First-principles data

Co2NiSi6 (space group P-3m1), Li substituting for Ni, 1 in 4 | GGA-PBEsol | a-axis lattice constant: 3.773 angstrom | cell parameter along the c axis: 9.261 angstrom | mean dopant–neighbour distance over the 8 closest atoms: 2.372 angstrom | change in cell volume per atom: 0.668 %
Ti3Al (space group No. 194), (0001) facet, 11.5 Å slab | MACE-MPA-0 (machine-learned potential) | surface energy γ: 1.75 J m⁻²
SrSnO3 (space group No. 74), neutral strontium antisite on the tin site, relative to the pure elements, supercell of 30 atoms | GGA-PBEsol | defect formation energy: 3.40 eV
chalcopyrite BeGeAs2 | PET-OMat-S (machine-learned potential) | K0: 67 GPa
Ga3AlIn2N6 (space group P31m), (10-10) surface, 9.9 Å film | HSE06@PBE | computed band-gap energy: 2.37 eV
tetragonal HfO2, scandium dopant on a hafnium site, Sc doping level: 12.5% | GGA-PBEsol | a-axis lattice constant: 3.568 angstrom | cell parameter along the c axis: 5.089 angstrom | mean dopant–neighbour distance over the 4 closest atoms: 2.097 angstrom | change in cell volume per atom: 0.095 %
Si4Ge3C (space group No. 215) | GGA-PBE | electronic DOS in a window of about ±0.4 eV centered on the Fermi energy: 0.096 states/eV per atom | VRH shear modulus G: 65.11 GPa | Young's modulus E in the Hill approximation: 157.9 GPa | excess enthalpy over a mechanical mixture of F-43m SiGe and F-43m SiC: 268.2 meV/atom | polycrystalline Poisson's ratio ν (Hill average): 0.213 | calculated Vickers hardness (empirical relation): 9.831 GPa
Bi4AsSe4Br (space group C2/m) | PBE+D3(BJ) | avg. distance from Se to its 3 NNs: 2.873 angstrom
ordered Al0.5Ga0.5P (space group No. 115), neutral vacant gallium site (site 2 of 2), periodic cell with 24 atoms | GGA-PBE (remark: doubtful: the moment doesn't fit the electron count, so bands are partly filled on this k-mesh) | total magnetization of the cell: 0.815 μB | max. atomic spin moment ms: 0.092 μB
4H-PbI2 (space group No. 186), 2D form, layer count 2 | PBEsol+D3(BJ) | computed minimum direct band gap: 2.438 eV [experiment: PbI2 (P63mc): optical gap 2.58 eV (nanostructure, 3 layers, 3 nm, 4 K, exciton photoluminescence peak wavelength)]
TaW (space group No. 65), (0 1 0) facet, 13.7 Å slab | PET-MAD-S 1.6 (machine-learned potential) | surface energy γ: 2.91 J m⁻²
Ti3Nb3Bi2 (space group No. 155), (10-10) facet, 6.5 Å slab | GGA-PBEsol | computed band-gap energy: 0.00 eV